Computed values

A 2D sheet of ReSSe was studied in DFT (PBEsol) (remark: doubtful), where its ΔEf equals -0.24 eV atom⁻¹.

Ga2AlBP4 in Pm (-3% biaxial strain in the (001) plane) was studied in DFT (PBEsol), where its maximum distance from Al to its first-shell neighbors equals 2.333 Å and its strain perpendicular to the (001) plane equals 1.764 %.

Within DFT (r2SCAN), monoclinic W4SSe6Te in #8 (remark: doubtful) is found to have an effective mass of electrons of 0.50 m₀.

Within DFT (PBE), tetragonal BaSrTi2O6 in #99 (remark: doubtful: it includes the strain energy of another functional's geometry) is found to have a ΔEf of -3.08 eV atom⁻¹.

trigonal In2GaAlN4 in #156 (+1% biaxial strain in the (11-20) plane) was studied in DFT (PBE), where its unit-cell edge length a equals 3.387 Å, its lattice constant c equals 11.17 Å, its density ρ equals 5.771 g/cm3, its nearest-neighbor distance averaged over all atoms equals 2.000 Å, its shortest center-to-vertex distance in the In coordination polyhedron equals 2.128 Å and its maximum distance from In to its first-shell neighbors equals 2.222 Å.

Within hybrid DFT (HSE06), SnSiO4 in P2 is found to have a calculated band gap of 4.04 eV.

hexagonal Fe2AsBr in #187 (at 5 GPa) was studied in rev-vdW-DF2, where its net magnetic moment μ equals 0.86 μB per atom.

hexagonal FeTaS4 in #187 was studied in PBE+D3(BJ), where its average DOS within approximately ±0.2 eV of the Fermi level equals 0.637 states/eV per atom, its near-EF spin polarization equals -16.31 % and its largest single-site spin moment (m_max) equals 1.508 Bohr magnetons.

Within DFT (r2SCAN), rhombohedral ordered Sn0.5Ge0.5Te in #166 (remark: doubtful: the gap is so narrow that the bands may be crossed or inverted) is found to have a calculated minimum direct band gap of 0.149 eV.

Within DFT (PBEsol), orthorhombic ZrGeO4 in #47 (remark: doubtful: it includes the strain energy of another functional's geometry) is found to have a ΔEf of -2.50 eV atom⁻¹.

rhombohedral ordered AlP0.5Sb0.5 in #166 was studied in DFT (PBEsol), where its ΔEf equals -0.17 eV atom⁻¹.

Within CHGNet 0.3.0 (machine-learned potential), chalcopyrite CuGaS2 (+2.4% biaxial strain in the (100) plane, other dimensions held) is found to have a strain energy Es of 9.561 meV atom⁻¹ and a mean biaxial stress (tension positive) of 3.083 GPa.

monoclinic ordered Mg0.5Zn0.5O in #5 (+0.75% uniaxial strain along [010]) was studied in DFT (PBEsol), where its maximum distance from Mg to its first-shell neighbors equals 1.977 Å and its mean transverse strain ε_trans equals -0.318 %.

trigonal Zr2HfO6 in #164 was studied in AM05, where its effective mass of electrons equals 0.87 m₀.

trigonal ordered AlSe0.75S0.25 in #156 (-0.5% biaxial strain in the (0001) plane) was studied in PBE+D3(BJ), where its strain perpendicular to the (0001) plane equals 0.277 %.

Within PBEsol+SOC, Ga3NPAs in P3m1 is found to have an average DOS within approximately ±0.2 eV of the Fermi level of 0.085 states/eV per atom.

Within DFT (r2SCAN), AgTlS in Pnma is found to have a calculated minimum direct band gap of 0.644 eV.

tetragonal Li2CrF6 in #136 (-0.5% uniaxial strain along [001]) was studied in PET-OMat-S (machine-learned potential), where its average volume per atom equals 10.8 Å³/atom. In the lab, unstrained Li2CrF6 (P21/c) shows a volume of 10.38 Å³/atom (diffraction).

orthorhombic Fe2Co3Ni3 in #47 (+1.5% biaxial strain in the (001) plane) was studied in DFT (PBEsol), where its calculated band gap equals 0.00 eV.

Within DFT (PBE), orthorhombic TaVNi in #38 is found to have a net magnetic moment μ of 0.00 μB per atom.

Within PET-OMat-S (machine-learned potential), cubic K2AgCoF6 in #225 is found to have a vL (polycrystal) of 4.205 km s⁻¹, a speed of sound (shear waves, polycrystal) of 1.915 km s⁻¹ and a θD^el of 258.5 K.

monoclinic Hf2VN3 in #11 (no spin) was studied in DFT-LDA, where its average DOS within approximately ±0.4 eV of the Fermi level equals 0.457 states/eV per atom.

Within PBE+D4, monoclinic K4LiAlF8 in #12 is found to have an average volume per atom of 15.0 Å³/atom.

Within DFT (r2SCAN), rhombohedral ScAlO3 in #155 is found to have a lowest zone-centre optic mode frequency (negative when imaginary) of 212.2 1/cm.